Calculated properties

## TlInTeS<sub>4</sub> (I-4)
PET-OMAD-S (machine-learned potential) results
polycrystalline transverse sound velocity: 1.500 km/s
θ<sub>D</sub>^el: 166.9 K

## LaLuCu<sub>2</sub>O<sub>2</sub>Se<sub>2</sub> (P4mm)
r2SCAN+D3(BJ)-ATM results
remark: without LO-TO splitting
top zone-centre optical mode: 498 1/cm

## Ru2AuAl3 (Cmmm)
r2SCAN meta-GGA results
cell length a: 4.207 Å
b-axis lattice constant: 12.74 Å
c-axis lattice parameter: 3.109 Å
crystallographic density D<sub>x</sub>: 9.569 g/cm³
mean nearest-neighbor separation: 2.576 Å

## NaAg<sub>5</sub>Po<sub>2</sub>F<sub>2</sub> (I4/mmm)
DFT-LDA results
near-Fermi-level density of states (DOS, window half-width ≈ 0.4 eV): 0.182 states/eV per atom

## CsNaZn<sub>2</sub>P<sub>2</sub> (P-3m1)
WC results
remark: doubtful: it includes the strain energy of another functional's geometry
formation enthalpy: -0.4 eV/atom

## RuWCN (I4<sub>1</sub>md)
DFT (PBEsol) results
average volume per atom: 10 A^3/atom

## SrZn<sub>2</sub> (P4/nmm)
SevenNet-0 (machine-learned potential) results
average volume per atom: 26 A^3/atom
measured: SrZn2 (Imma): volume 24.28 Å³/atom (diffraction)

## TiPtCu4 (F-43m), +3% shear strain between [110] and [001]
r2SCAN meta-GGA results
near-Fermi-level density of states (DOS, window half-width ≈ 0.2 eV): 0.365 states/eV per atom
energy relative to the unstrained structure: 2.320 meV atom⁻¹
tangential stress: 2.087 GPa

## As<sub>3</sub>GaN<sub>4</sub> (P3m1)
MACE-MPA-0 (machine-learned potential) results
formation enthalpy: 0.6 eV/atom

## LaH<sub>2</sub>Br (R-3m), at 3 GPa
r2SCAN+D3(BJ) results
remark: without LO-TO splitting
top zone-centre optical mode: 1153 1/cm

## Ca<sub>4</sub>GeTe<sub>5</sub> (I4)
AM05 results
remark: doubtful
conduction-band effective mass: 0.39 m₀

## Ti<sub>2</sub>FeCoAl<sub>8</sub> (I4/mmm), on the lattice of Mn2FeCoAl8
PET-OMat-S (machine-learned potential) results
remark: without LO-TO splitting
top zone-centre optical mode: 475 1/cm

## tetragonal potassium azide
r2SCAN0 results
calculated E<sub>g</sub>^dir: 6.512 eV

## orthorhombic barium metasilicate
r2SCAN meta-GGA results
static relative permittivity: 12
measured: static permittivity 11.1 (polycrystal, 92.4% dense, Hakki-Coleman resonator)

## CaAg2GeS4 (I222)
HSE06 hybrid DFT results
remark: without LO-TO splitting
top zone-centre optical mode: 393 1/cm

## AgAlSe2 (P-4m2), -1.2% biaxial strain in the (001) plane
DFT (PBEsol) results
energy relative to the unstrained structure: 1.584 meV atom⁻¹
average in-plane stress (σ<sub>xx</sub> + σ<sub>yy</sub>)/2 (tensile > 0): -0.740 GPa

## SrMgPtGe<sub>2</sub> (I-4m2), +1.5% biaxial strain in the (001) plane
HSE12 results
calculated electronic band gap: 0.0 eV

## MgZnO<sub>2</sub> (P-6m2), at 1.5 GPa
GW (G0W0@PBE) results
calculated E<sub>g</sub>^dir: 3.833 eV
measured: MgZnO2 (alloy, P63mc): band gap 4.5 eV (film)

## PbCdSnS<sub>3</sub> (P3m1), +0.75% biaxial strain in the (0001) plane
HSE06 hybrid DFT results
remark: without LO-TO splitting
top zone-centre optical mode: 247 1/cm

## rock-salt sodium bromide (Fm-3m)
DFT-LDA results
ν<sub>H</sub>: 0.272
polycrystalline longitudinal sound velocity: 3.595 km/s
polycrystalline transverse sound velocity: 2.012 km/s
θ<sub>D</sub>^el: 230.2 K
measured: Poisson's ratio 0.26, longitudinal speed of sound 3.33 km/s (298 K), transverse speed of sound 1.912 km/s (NaCl structure, polycrystal, derived from elastic constants and density, VRH average), Debye temperature 224 K (NaCl structure, from elastic constants, near 0 K)

## AlSe (aluminum monoselenide) (Pnnm)
HSE06 hybrid DFT results
calculated electronic band gap: 2.3 eV

## CdHg5Te6 (P3m1), -1.6% uniaxial strain along [0001]
r2SCAN meta-GGA results
average volume per atom: 35 A^3/atom

## SnGe (Pmna), +1% uniaxial strain along [010]
r2SCAN+D3(BJ) results
near-Fermi-level density of states (DOS, window half-width ≈ 0.2 eV): 0.071 states/eV per atom
energy relative to the unstrained structure: 0.830 meV atom⁻¹
σ<sub>uniaxial</sub> (tensile > 0): 0.889 GPa

## PtAu2Cu4 (I4/mmm)
rVV10 results
formation enthalpy: 0.0 eV/atom